BaCu2O2 (I41/amd) by HSE06 hybrid DFT -> E_f -1.46 eV per atom
RbLaS2 (R-3m) by DFT (PBEsol) -> mean atomic volume 29.7 Å³/atom; vs lab value: volume = 30.54 Å³/atom (293 K, diffraction)